Crystal	Symmetry	Case	Functional	Mean atomic volume [Å³/atom]	experiment
CsRbS	F-43m, #216	-	MS1	43.5	-
Rh4Cu	I4/m, #87	-	SOGGA	13.0	-
Ti3VC2N2	Cmmm	-	r2SCAN+SOC	9.5	-
L21 MgSnNi2	-	-	LDA	13.6	volume = 14.17 Å³/atom (diffraction)
Li4Al4SiGe3	P-43m, #215	-	PBEsol	17.5	-
TiNi2Si2	Fmmm, #69	-	r2SCAN	12.7	-
ScZrO	P4/nmm, #129	-	r2SCAN+rVV10	15.1	-
Na2Li2CaP2	R-3m, #166	-2.4% uniaxial strain along [1-100]	PBEsol	18.9	-
Hf4N	Pm-3m	-2.25% uniaxial strain along [001]	SCAN+rVV10	17.4	-
RbCdClBr2	P21/m, #11	+1.5% biaxial strain in the (001) plane	PET-OMAD-S (machine-learned potential)	32.3	-
InN	F-43m	-4.5% biaxial strain in the (110) plane	PBEsol	14.7	unstrained InN (P63mc): volume = 15.39 Å³/atom (diffraction)
Ga2Al3As5	Cm	-1.6% uniaxial strain along [100]	PBEsol	22.6	-
CuAgHgI4	I-4, #82	-	r2SCAN+D3(BJ)	34.4	-
Ta2Pd	P4/nmm	-	MACE-MPA-0 (machine-learned potential)	17.0	-
Y3AlN4	R3m, #160	-	HISS	16.1	-
1T-PdSe2	P-3m1	-	PBEsol	19.2	PdSe2 (Pbca): volume = 21.20 Å³/atom (diffraction)
hcp Hf	P63/mmc, #194	-	HSEsol	22.1	volume = 22.35 Å³/atom (diffraction)
AlB2N3	P3m1, #156	at 4.5 GPa	vdW-DF2	7.6	-
YAg2Al3	P6/mmm, #191	-	PBEsol	18.3	-
MnAl2Pd9	P-3m1	-	BEEF-vdW	15.3	-
NiAu2CuSn2	Immm, #71	at 8 GPa	r2SCAN	16.6	-
BeZn2O3	Imm2, #44	-	r2SCAN	9.9	-
IrPt2	I4/mmm, #139	-	MS2	14.6	-
VNO5	P4/nmm, #129	-	vdW-DF2	11.2	-